Calculated properties

We ran r²SCAN on hexagonal VTaN2 [P-6m2, no. 187] and found that its lattice constant a is 2.857 Å, its unit-cell parameter c is 5.524 Å, its density is 11.05 g/cm^3, its average nearest-neighbour interatomic distance is 2.128 Å, its minimum first-shell distance around V is 2.103 Å and its maximum distance from V to its first-shell neighbors is 2.103 Å. When orthorhombic ordered W0.75Mo0.25S2 [Imm2, no. 44] (-4.5% uniaxial strain along [100]) is calculated with PBE+D3(BJ), the lattice constant a is 3.011 Å, the lattice parameter b is 24.36 Å, the unit-cell parameter c is 5.509 Å, the density is 7.430 g/cm^3, the average nearest-neighbour interatomic distance is 2.383 Å and the minimum first-shell distance around W is 2.383 Å. In the lab, unstrained ScN (phase not stated) shows a density of 4.21 g/cm³ (theoretical density, cubic). When hexagonal ScN [P6_3/mmc, no. 194] (-1.5% biaxial strain in the (0001) plane) is calculated with DFT-LDA, the lattice constant a is 3.605 Å, the unit-cell parameter c is 4.446 Å, the density is 3.914 g/cm^3, the average nearest-neighbour interatomic distance is 2.081 Å, the minimum first-shell distance around Sc is 2.081 Å and the maximum distance from Sc to its first-shell neighbors is 2.223 Å. Measurements on MoN (P63mc) find a = 5.737, c = 5.619 Å (powder, neutron diffraction). Measurements on MoN (hexagonal) find a density of 9.18 g/cm³ (theoretical (full) density). We ran DFT-LDA on δ3-MoN and found that its lattice constant a is 5.652 Å, its unit-cell parameter c is 5.589 Å, its density is 9.447 g/cm^3, its average nearest-neighbour interatomic distance is 2.121 Å, its minimum first-shell distance around N is 2.107 Å and its maximum distance from N to its first-shell neighbors is 2.189 Å. When orthorhombic GeSi2 [Imma, no. 74] is calculated with GGA-PBEsol, the lattice constant a is 3.901 Å, the lattice parameter b is 11.71 Å, the unit-cell parameter c is 5.515 Å, the density is 3.397 g/cm^3, the average nearest-neighbour interatomic distance is 2.372 Å and the minimum first-shell distance around Si is 2.354 Å. We ran r²SCAN+D3(BJ) on trigonal Ga4In4SSe7 [P3m1, no. 156] and found that its lattice constant a is 3.860 Å, its unit-cell parameter c is 32.95 Å, its density is 5.167 g/cm^3, its average nearest-neighbour interatomic distance is 2.529 Å, its minimum first-shell distance around Se is 2.488 Å and its maximum distance from Se to its first-shell neighbors is 2.609 Å. We ran PBE+D3(BJ) on tetragonal BiAuO2 [P4mm, no. 99] and found that its lattice constant a is 4.054 Å, its unit-cell parameter c is 3.776 Å, its density is 11.72 g/cm^3 and its average nearest-neighbour interatomic distance is 2.310 Å. We ran GGA-PBE on CuGaSeTe [P4/mmm] and found that its lattice constant a is 3.874 Å, its unit-cell parameter c is 5.586 Å, its density is 6.731 g/cm^3 and its average nearest-neighbour interatomic distance is 2.739 Å. When rhombohedral WZr2SiO8 [R3m, no. 160] (+2.25% uniaxial strain along [0001]) is calculated with r²SCAN, the lattice constant a is 5.882 Å, the unit-cell parameter c is 31.30 Å, the density is 2.775 g/cm^3, the average nearest-neighbour interatomic distance is 1.781 Å, the minimum first-shell distance around Zr is 1.961 Å and the maximum distance from Zr to its first-shell neighbors is 2.001 Å. When orthorhombic HfGeW2O10 [Pmm2, no. 25] is calculated with GGA-PBEsol, the lattice constant a is 3.734 Å, the lattice parameter b is 7.373 Å, the unit-cell parameter c is 6.372 Å, the density is 7.371 g/cm^3, the average nearest-neighbour interatomic distance is 1.850 Å and the minimum first-shell distance around Ge is 1.783 Å. When a sheet of As4Se3S3 is calculated with GGA-PBEsol, the lattice constant a is 4.141 Å, the lattice parameter b is 11.70 Å, the average nearest-neighbour interatomic distance is 2.317 Å, the geometric thickness (center to center of the outermost atoms) is 2.816 Å, the minimum first-shell distance around Se is 2.390 Å and the maximum distance from Se to its first-shell neighbors is 2.461 Å. When hexagonal CrK8O6 [P6_3cm, no. 185] is calculated with PBE+U, the lattice constant a is 7.080 Å and the unit-cell parameter c is 14.71 Å. We ran rev-vdW-DF2 on tetragonal ordered Sn0.5Ge0.5O [P4/nmm, no. 129] (+1.6% biaxial strain in the (001) plane) and found that its lattice constant a is 3.789 Å, its unit-cell parameter c is 9.138 Å, its density is 5.654 g/cm^3, its average nearest-neighbour interatomic distance is 2.180 Å, its minimum first-shell distance around O is 2.127 Å and its maximum distance from O to its first-shell neighbors is 2.234 Å. We ran rev-vdW-DF2 on tetragonal Fe3SSe2 [P4/nmm, no. 129] (+0.8% biaxial strain in the (001) plane) and found that its lattice constant a is 3.654 Å, its unit-cell parameter c is 15.69 Å, its density is 5.667 g/cm^3, its average nearest-neighbour interatomic distance is 2.231 Å, its minimum first-shell distance around Fe is 2.158 Å and its maximum distance from Fe to its first-shell neighbors is 2.584 Å. We ran GGA-PBEsol on monoclinic ordered Hf0.25Ti0.75O2 [Cm, no. 8] and found that its lattice constant a is 12.43 Å, its lattice parameter b is 3.802 Å, its unit-cell parameter c is 6.638 Å, its density is 4.984 g/cm^3, its average nearest-neighbour interatomic distance is 1.876 Å and its lattice parameter β (conventional cell) is 107.1 deg. We ran GGA-PBEsol on K5AgSe3 [P-62m] and found that its lattice constant a is 8.801 Å, its unit-cell parameter c is 4.776 Å, its density is 2.800 g/cm^3 and its average nearest-neighbour interatomic distance is 2.953 Å.